According to SG4, HgIn4Te3 (space group No. 13) has a density of states within about 0.4 eV of the Fermi energy of 0.372 states/eV per atom.
According to HSE06, SnNiAuAg (space group No. 156) has a formation energy from the elements of 0.14 eV per atom.
At the PBEsol+DMFT level, Ni5Ba6O15 (space group No. 155) (under 3 GPa pressure) shows a largest paramagnetic-state d-shell local moment at long times of 1.922 μB and a largest unscreened (instantaneous) d-shell local moment of 1.949 μB.
At the MACE-MPA-0 (machine-learned potential) level, TiNb2VN4 (space group No. 156) shows a formation energy from the elements of -1.12 eV per atom.
According to MGGAC, BiPd2Y (space group No. 225) has a calculated band gap Eg of 0.00 eV.
At the mBEEF level, Sn2BaO3 (space group No. 15) shows a hole conductivity effective mass (directional harmonic mean) of 0.765 m_e.
According to HSE06+BSE, plumbous bromide (space group No. 166) has a n_BSE(589 nm) of 2.505. As measured, PbBr2 (Pnma) has a refractive index of 2.53 (white light).
According to PET-OMat-S+D3(BJ) (machine-learned potential), downeyite (selenious anhydride) has a volume of 15.0 Å^3/atom. As measured, it has a volume of 14.58 Å³/atom (139 K, diffraction).
According to revTPSS, PtCs2TeO6 (space group No. 164) (remark: doubtful) has a hole conductivity effective mass (directional harmonic mean) of 5.299 m_e.
At the PBEsol level, AlRuKH6 (space group No. 149) shows a volume of 11.2 Å^3/atom.
At the HSE06 level, MgLa4Ag2Zn (space group R-3m) (+0.5% uniaxial strain along [0001]) shows a calculated band gap Eg of 0.00 eV.
At the OFR2 level, CoFeTiSi (space group No. 216) shows a net magnetization of 0.25 μB/atom. In the lab, CoFeTiSi (F-43m) shows a saturation moment per atom of 0.3108 μB (magnetometry).
According to rev-vdW-DF2, β-plumbous oxide (uniaxial [010] strain of -1%) has a volume of 19.5 Å^3/atom. When unstrained PbO (Pbcm) is measured, the volume is 19.08 Å³/atom (diffraction).
At the HSE06 level, W3SiC (space group No. 63) shows a density of states within about 0.2 eV of the Fermi energy of 0.514 states/eV per atom.
At the LDA level, GaBPAs (space group No. 160) ((0001)-plane biaxial strain: +2.4%) shows a min. optical phonon freq. at Γ (imag. as negative) of 97.29 cm^-1.
According to LDA, Ni5Au2Sb (space group I4/mmm) (on the lattice of Ni5Mn2Sb) has a density of states within about 0.2 eV of the Fermi energy of 0.695 states/eV per atom.
At the HSE06 level, AlCu2Ca (space group No. 166) shows a bulk modulus of 55 GPa.
At the r²SCAN+rVV10 level, SnVTa2Se8 (space group No. 156) shows a calculated band gap Eg of 0.00 eV.
At the GW (G0W0@r²SCAN) level, WScLaO6 (space group No. 149) shows a calculated smallest direct gap of 5.111 eV.
At the rev-vdW-DF2 level, W2SSeTe2 (space group No. 156) shows a formation energy from the elements of -0.35 eV per atom.
At the r2SCAN level, TaNb5P6 (space group R3) shows a theoretical density of 5.804 g/cc, a mean NN distance of 2.408 angstrom, a unit cell dimension a of 6.038 angstrom, a cell parameter along the c axis of 22.60 angstrom and a mean distance d_avg of the 4 nearest atoms from the P site of 2.424 angstrom.
According to PBEsol, Ag2CdPbSSe3 (space group Amm2) has a formation energy from the elements of -0.18 eV per atom.
At the r2SCAN level, Fe6MnGe6 (space group No. 191) shows a unit cell dimension a of 5.010 angstrom, a cell parameter along the c axis of 8.106 angstrom, a theoretical density of 7.781 g/cc, a mean NN distance of 2.522 angstrom, a distance from manganese to the closest atom in its first coordination shell of 2.742 angstrom and a longest Mn bond length in the first coordination shell of 3.214 angstrom.
According to LDA, carborundum (space group No. 156) has an elastic stiffness constant C33 of 554.3 GPa, an elastic stiffness constant C44 of 131.2 GPa, a Poisson's ratio νH in the Hill approximation of 0.178, a polycrystalline longitudinal sound velocity of 11.92 km/s, a transverse elastic wave velocity in the polycrystal of 7.463 km/s and a θD from elastic constants of 1122 K. Experiment gives SiC (phase not stated) a Poisson's ratio of 0.16 (ceramic, hot-pressed), a longitudinal speed of sound of 13.06 km/s (approximate), a transverse speed of sound of 7750 m/s (ceramic, ultrasonic pulse-echo) and a Debye temperature of 1200 K (298 K).
At the r2SCAN level, CuY3Se6 (space group No. 2) (uniaxial [001] strain of +2%) shows a volume of 25.5 Å^3/atom.
At the HSE03 level, Cu4P6N12O (space group No. 217) shows a net magnetization of 0.17 μB/atom.
At the PBEsol level, AlGa2AgLa (space group No. 119) shows a bulk modulus of 87 GPa.
According to PBEsol+DMFT, Co3NbSi2 (space group No. 123) (constrained to the NbCo3Al2 lattice) has a calculated band gap Eg of 0.00 eV.
According to PBEsol+DMFT, Pb2NbO4 (space group I4/mmm) has a largest paramagnetic-state d-shell local moment at long times of 0.157 μB, a largest unscreened (instantaneous) d-shell local moment of 1.409 μB and a quasiparticle mass enhancement of 1.079.
According to HSE06, BaNa4As2 (space group No. 166) (+3% biaxial strain in (10-10), no Poisson relaxation) has a calculated band gap Eg of 0.98 eV.
At the HSE06 level, Bi2Ba2O7 (space group No. 12) shows a strong-absorption onset (α = 10 μm⁻¹) of 3.173 eV, a reflectivity at 589 nm of 11.47 %, an optical constant n at 589 nm of 2.025, a k (589 nm) of 0.000, an optical constant n at 193 nm of 1.855 and a k (193 nm) of 0.546.
At the PBEsol level, PtMn (space group P4/mmm) shows a maximum atom-resolved spin moment of 3.499 μB. In experiments on it, the ordered moment is 4.3 μB (powder, for Mn, 295 K, neutron diffraction).